Calculated properties

| crystal | space group | case | method | remark | result | expt. |
|---|---|---|---|---|---|---|
| In2ZnCa2 | C2/m | - | vdW-DF-C09 | doubtful: it includes the strain energy of another functional's geometry | formation energy -0.41 eV atom⁻¹ | - |
| TiMoNiAl5 | Pmm2 | - | r2SCAN-L | doubtful: it includes the strain energy of another functional's geometry | formation energy -0.37 eV atom⁻¹ | - |
| MoTa3Se6Te2 | Pmm2 | - | r2SCAN+D3(BJ) | - | formation energy -0.72 eV atom⁻¹ | - |
| ordered BiSbS0.5Te2.5 | R3m | [11-20] axis strained by +2%, remaining dimensions unchanged | rev-vdW-DF2 | doubtful: the gap is so narrow that the bands may be inverted | reciprocal of the direction-averaged inverse hole effective mass 0.206 mₑ | - |
| L21 Co2MnSi | - | under biaxial strain of -2% in the (111) plane | LDA | - | V/N 10.2 Å³ per atom | unstrained Co2MnSi (Fm-3m): volume 11.09 Å³/atom (diffraction) |
| monoclinic zinc tungstate | - | +2% [001] uniaxial strain | SevenNet-0 (machine-learned potential) | - | strain energy 2.291 meV per atom; uniaxial stress (tension positive) 3.193 GPa | - |
| BeHg3CdTe5 | R3m | - | HSE06 | - | computed bandgap energy 0.53 eV | - |
| Ta3W2Nb4 | P-3m1 | - | PET-OMat-S (machine-learned potential) | without LO-TO splitting | highest-frequency Γ mode without LO–TO splitting 197 1/cm | - |
| MnZrO4 | P21/c | - | PBEsol | - | reciprocal of the direction-averaged inverse hole effective mass 2.329 mₑ; maximum local spin moment 2.616 μ_B | - |
| PtZnF6 | P-31c | - | PBEsol | - | V/N 12.2 Å³ per atom | PtZnF6 (R-3): volume 12.37 Å³/atom (diffraction) |
| ordered Ga1.5Al0.5NAs | Pm | under biaxial strain of +2% in the (001) plane | r2SCAN | - | average DOS within approximately ±0.2 eV of the Fermi level 0.018 states/eV per atom; strain energy 8.386 meV per atom; average in-plane normal stress (+ tensile, − compressive) 4.021 GPa | - |
| Li2TiN2 | P-3m1 | - | HISS | - | computed bandgap energy 2.47 eV | - |
| C14H14N4O6 | P-1 | - | HSE06+D3(BJ) | - | V/N 9.0 Å³ per atom | volume 9.09 Å³/atom (100 K, diffraction) |
| FeNi | Pm-3m | - | PBEsol | - | V/N 11.1 Å³ per atom | FeNi (P4/mmm): volume 11.49 Å³/atom (diffraction) |
| MnPbNa2P2O8 | P-3m1 | - | r2SCAN50 | - | maximum local spin moment 4.676 μ_B | - |
| Nb2Ta3CN4 | P3m1 | - | r2SCAN+SOC | - | average DOS within approximately ±0.2 eV of the Fermi level 0.293 states/eV per atom | - |
| ordered Sn0.5Si3.5Ge3C | R3m | - | PBEsol | - | V/N 19.1 Å³ per atom | - |
| Zn3Cu2PdSc2Hf | Amm2 | ε_biax = +1.5% in the (001) plane, all other strains zero | r2SCAN | - | average DOS within approximately ±0.2 eV of the Fermi level 0.725 states/eV per atom; strain energy 5.371 meV per atom; average in-plane normal stress (+ tensile, − compressive) 3.305 GPa | - |
| Bi2Sr2O2Se3 | C2/m | at 4 GPa | HSE06 | - | length of lattice vector a 13.15 Å; cell length b 4.015 Å; unit-cell parameter c 9.270 Å; density 6.944 g/cm3; mean nearest-neighbour distance 2.419 Å; shortest Sr–neighbor distance in the first coordination shell 2.434 Å | - |
| SnCdZn2O4 | P3m1 | - | MACE-MPA-0 (machine-learned potential) | - | V/N 14.8 Å³ per atom | - |
| rutile molybdenum dioxide | - | - | PBEsol | - | computed bandgap energy 0.00 eV | - |
| TaSn2Se4Te2 | P3m1 | - | r2SCAN+rVV10 | - | average DOS within approximately ±0.2 eV of the Fermi level 0.451 states/eV per atom | - |
| Al2Hg2FeMn3 | Fmmm | - | MACE-MPA-0 (machine-learned potential) | - | formation energy 0.10 eV atom⁻¹ | - |
| Ni3Co7 | C2/m | - | r2SCAN | - | net magnetic moment μ 1.48 μB per atom | - |
| PdCs2F6 | Fm-3m | fixed Fr2PdF6 cell | DD-PBE0 | - | computed bandgap energy 8.04 eV | - |
| SnCu2MgS4 | P-42m | - | HSE06 | - | V/N 20.8 Å³ per atom | - |
| Mn3Cr | Pm-3m | - | PBEsol | - | bulk modulus 299 GPa | - |
| cadmium hafnate | R-3 | fixed ZnHfO3 cell | PBEsol | - | effective mass of electrons 0.46 mₑ | - |
| ScHgCsF6 | P312 | - | PET-MAD-S 1.6 (machine-learned potential) | - | elastic constant C44 10.19 GPa; Poisson's ratio νH in the Hill approximation 0.378; longitudinal sound speed in the polycrystalline material 2.924 km s⁻¹; polycrystalline shear wave velocity 1.293 km s⁻¹; elastic-constant Debye temperature TD 157.4 K | - |
| C16H48Ge4Tl2P2 | P-1 | - | BLYP+D3(BJ) | doubtful | reciprocal of the direction-averaged inverse hole effective mass 9.107 mₑ | - |
| CaPb2Hf3O9 | Cmmm | - | HSE06 | - | formation energy -2.89 eV atom⁻¹ | - |
| CSi4 | Imm2 | under biaxial strain of +1.5% in the (001) plane | r2SCAN | doubtful: the k-mesh, or the interpolation on it, may be too coarse | average DOS within approximately ±0.2 eV of the Fermi level 0.037 states/eV per atom | - |